* V$_{2}$RhIr [Cmmm]: r2SCAN+SOC magnetocrystalline anisotropy coefficient 0.080 MJ/m³, magneto-crystalline anisotropy energy E$_{MCA}$ 0.027 meV per magnetic atom
* MnP$_{2}$O$_{8}$ [C2/c]: r2SCAN+U √⟨u_a²⟩ of Mn at 298 K 0.060 angstrom, RMS atomic displacement (Mn, b axis, 298 K) 0.064 angstrom, Mn c-axis RMS displacement at 298 K 0.076 angstrom, √⟨u_a²⟩ of P at 298 K 0.064 angstrom, RMS atomic displacement (P, b axis, 298 K) 0.069 angstrom, P c-axis RMS displacement at 298 K 0.072 angstrom
* Al$_{5}$C$_{3}$N [P6$_{3}$/mmc], electrons: HSE06+SOC Seebeck coefficient S at T = 900 K and doping concentration 1e+18 cm⁻³ -621 μV/K, Seebeck coefficient S at T = 900 K and doping concentration 1e+19 cm⁻³ -423 μV/K, Seebeck coefficient S at T = 900 K and doping concentration 1e+20 cm⁻³ -232 μV/K
* ordered Cd$_{0.25}$Zn$_{0.75}$O [P3m1]: GW (G₀W₀@r2SCAN) computed band gap E$_{g}$ 1.96 eV [expt.: Cd0.25Zn0.75O (alloy, P63mc): band gap = 2.46 eV (film, near-band-edge luminescence)]
* Ce2GeBr2 [R-3m]: r2SCAN+rVV10 minimum Ce–Ge interatomic distance 3.02 angstrom, minimum Ce–Br interatomic distance 3.06 angstrom
* tetragonal SrGa$_{4}$(112)/orthorhombic PtGe$_{2}$(101): r2SCAN+rVV10 (remark: the work of separation and contact potential missed their lab checks) junction contact potential -0.72 eV
* BaPtF [R$\bar{3}$m]: r2SCAN shifted to the HSE06 gap optical absorption coefficient for vertical transitions at a wavelength of 589 nm 27 per μm
* ZnInGaO$_{4}$ [R3m], tin-for-gallium substitution, under the most favorable growth conditions for the defect: r2SCAN with HSE06 band edges (remark: further charges may be stable) defect formation energy ΔH$_{D}$,q (q = 0, E$_{F}$ = E$_{V}$) 0.78 eV
* La$_{8}$Ru$_{3}$Ir$_{2}$ [C2/m]: r2SCAN meta-GGA principal component of the electric field gradient at the iridium site -18.1 ×10²¹ V/m², (V$_{xx}$ − V$_{yy}$)/V$_{zz}$ at the Ir site 0.48, magnitude of e²qQ/h at the Ir site 357 MHz, highest NQR transition frequency for Ir 185 MHz
* MgIn$_{2}$SnAs$_{4}$ [I$\bar{4}$2m]: r2SCAN+rVV10 per-axis rms displacement of Mg atoms from equilibrium at 298 K 0.121 angstrom, per-axis rms displacement of In atoms from equilibrium at 298 K 0.113 angstrom, per-axis rms displacement of Sn atoms from equilibrium at 298 K 0.104 angstrom, per-axis rms displacement of As atoms from equilibrium at 298 K 0.105 angstrom
* Ag$_{2}$HfF$_{6}$ [P$\bar{6}$2m], tantalum-for-hafnium substitution, under the most favorable growth conditions for the defect: r2SCAN with HSE06 band edges (remark: further charges may be stable) defect formation energy ΔH$_{D}$,q (q = +1, E$_{F}$ = E$_{V}$) -0.80 eV, defect formation energy ΔH$_{D}$,q (q = 0, E$_{F}$ = E$_{V}$) 2.92 eV
* ScMgIrPt [P4mm], 193Ir Mössbauer spectrum: r2SCAN meta-GGA Mössbauer quadrupole splitting of iridium -1.28 mm/s, principal component of the electric field gradient at the iridium site -8.29 ×10²¹ V/m², (V$_{xx}$ − V$_{yy}$)/V$_{zz}$ at the Ir site 0.00